Simulation summary

tetragonal Zr5Si3 (I4/mcm) by GGA-PBE → heat of formation -0.8 eV per atom; vs measured: Zr5Si3 (P63/mcm): formation enthalpy = -613 kJ/mol
Ga3AlP3As (Cm), -1.5% uniaxial strain along [010] by GGA-PBEsol → theoretical direct band gap 1.426 eV
high-temperature clinoenstatite (MgSiO3) (C2/c), ε_biax = -1% in the (010) plane by GGA-PBE → average volume per atom 10 Å3/atom; vs measured: unstrained MgSiO3 (Pbca): volume = 10.41 Å³/atom (diffraction)
Ag2AuSn (P3m1) by DFT-LDA → density of states within about 0.2 eV of the Fermi energy 0.302 states/eV per atom, average Fermi velocity 11.13 10⁵ m/s